Calculated properties

formula  space group  system  method  remark  result  expt.
Fe2PtNi5  No. 160  ruthenium substitutional on iron (Ru_Fe) (next to 6 Fe and 6 Ni), Ru doping level: 12.5%  r²SCAN  -  cell parameter a 2.572 angstrom; c-axis length 49.41 angstrom; mean dopant-site bond length (CN = 12) 2.557 angstrom; ΔV/V (per-atom volumes) 0.647 %  -
Ca2Al2O5  No. 46  zinc substitutional on calcium (Zn_Ca), substituted fraction x = 1/8  r2SCAN0  -  theoretical largest gap near EF 6.212 eV; theoretical gap between the highest occupied and lowest unoccupied levels 6.212 eV  -
Ca2CoNi3As4  P-4m2  -  PBEsol+DMFT  -  maximum dynamically screened moment of a d shell in the paramagnetic state 0.574 μB; maximum instantaneous local moment of a d shell 1.489 μB  -
BaS3  Aea2  -  PET-MAD-S 1.6+D3(BJ) (machine-learned potential)  -  E_form -1.39 eV atom⁻¹  -
La4Pt3Au  Pmm2  neutral La interstitial, 32-atom cell  HSE  -  DOS within ~0.4 eV of EF 0.621 states/eV per atom  -
GaAl4AsSb4  No. 44  (010) facet, 10.7-Å-thick slab  GGA-PBEsol  -  electron affinity (EA) 4.27 eV  -
Sr2BiNbO6  No. 146  neutral interstitial oxygen (O_i), cell size N_atoms = 30  r²SCAN  -  median optical transition energy E_med 6.769 eV  -
Ag6Al  No. 12  -  MACE-MPA-0 (machine-learned potential)  -  Hill-averaged shear modulus GH 22.53 GPa; aggregate Young's modulus Y (VRH) 61.98 GPa; polycrystalline Poisson's ratio ν (Hill average) 0.376; longitudinal wave velocity of the polycrystalline aggregate 3.526 km/s; shear sound speed (polycrystalline) 1.573 km/s; Debye temperature from elastic wave velocities 203.3 K  -
Au12AgZn3  No. 123  neutral zinc antisite on the gold site (Zn_Au) (site 5 of 5), 32-atom supercell, elemental reference states  r²SCAN  doubtful  energy of formation -0.17 eV  -
CsClF6  R-3  (11-20) surface, 3.9 Å film  r²SCAN  -  E_surf 0.11 J m-2  -
In2Al2PSbAs2  No. 35  -  HSE  -  average volume per atom 26.3 A^3/atom  -
TiMoC  I41md  V substituting for Mo, 1 in 10  GGA-PBEsol  -  ΔE_sub -0.37 eV  -
AuCuSeS3  No. 11  (001) facet, 7.6-Å-thick slab  r2SCAN+rVV10  -  electron affinity (EA) 4.52 eV  -
Cr7Ge  No. 166  closely spaced dopants  LDA  doubtful: it includes the strain energy of another functional's geometry  defect–defect interaction energy (negative if attractive) 0.342 eV  -
Cs2CdAsH  P21/m  (100) surface, 21.7 Å film  N12-SX  -  electron affinity (EA) 0.90 eV  -
NiSe2O5  No. 15  iron substitutional on nickel (Fe_Ni), substituted fraction x = 1/4  r²SCAN  -  cell parameter a 7.916 angstrom; b lattice parameter 10.52 angstrom; c-axis length 5.758 angstrom; mean dopant-site bond length (CN = 6) 2.119 angstrom; ΔV/V (per-atom volumes) 1.283 %  -
Mg2Pb3Se3TeS  No. 44  -  LDA  doubtful: it includes the strain energy of another functional's geometry  E_form -0.71 eV atom⁻¹  -
Cu2SnCl6  No. 146  2D sheet, 2-layer stack  r2SCAN+D3(BJ)  -  cleavage energy 0.27 J m-2  -
Cd5SSe4  No. 119  (100) facet, 4.3-Å-thick slab  r2SCAN+rVV10  -  ionisation energy 5.97 eV  -
VRuIr6  No. 123  neutral iridium antisite on the ruthenium site (Ir_Ru), cell size N_atoms = 32  LDA  -  DOS within ~0.4 eV of EF 0.929 states/eV per atom  -
Ni3V2O8  Cmce  -  HISS  -  theoretical largest gap near EF 4.518 eV; theoretical gap between the highest occupied and lowest unoccupied levels 4.518 eV; max. atomic spin moment ms 1.763 μB  band gap 2.35 eV (Kagome staircase, commensurate antiferromagnetic state, single crystal, 1.6 K, optical absorption), ordered moment 2.28 μB (single crystal, for Ni, 0.1 K, single-crystal neutron diffraction)
Fr2CuF5  No. 123  -  r2SCAN+D4  doubtful: the smearing may have much effect on the result  max. atomic spin moment ms 1.168 μB  -
orthorhombic CuGeO3  No. 51  platinum substitutional on copper (Pt_Cu), substituted fraction x = 1/6  rVV10  not the ground state  net spin magnetic moment per cell 5 μB; max. atomic spin moment ms 0.640 μB  -
FePt2Zn  No. 123  -  r²SCAN  -  frequency of the lowest Γ-point optical mode (negative values denote imaginary frequencies) 77.88 cm-1  -
β-InSe  P63/mmc  Hg substituting for In, 1 in 16  HSE06+D3(BJ)  doubtful: it includes the strain energy of another functional's geometry  ΔE_sub 1.52 eV  -
Ti2Ta2CoAl7  No. 44  neutral titanium vacancy (V_Ti) (site 1 of 2), cell size N_atoms = 24  HSE  -  DOS within ~0.4 eV of EF 0.318 states/eV per atom; spin polarisation near the Fermi level -0.09 %; net spin magnetic moment per cell 3.286 μB; max. atomic spin moment ms 1.939 μB  -
Sr4SnP  No. 123  (101) facet, 13.1-Å-thick slab  r2SCAN+D3(BJ)-ATM+SOC  -  workfunction 1.98 eV  -
C11b MoGe2  -  sodium substitutional on germanium (Na_Ge), substituted fraction x = 1/18  r2SCAN+SOC  -  DOS within ~0.4 eV of EF 0.366 states/eV per atom  -
Co6Ga5Al  Cmmm  -  PET-OMat-S (machine-learned potential)  -  average volume per atom 11.9 A^3/atom  -
VSn3SSe7  No. 6  -  rVV10  -  E_form -0.38 eV atom⁻¹  -
RhNi2Te6  No. 162  (11-20) facet, 10.1-Å-thick slab  r²SCAN  -  average nearest-neighbor distance ⟨dNN⟩ 2.529 angstrom; slab thickness d between the centres of the outermost atoms 8.623 angstrom; separation of the closest pair of atoms 2.483 angstrom  -
MnFe2Ni  No. 166  (11-20) facet, 6.1-Å-thick slab  GGA-PBEsol  doubtful  magnetization M 1.41 μB per atom  -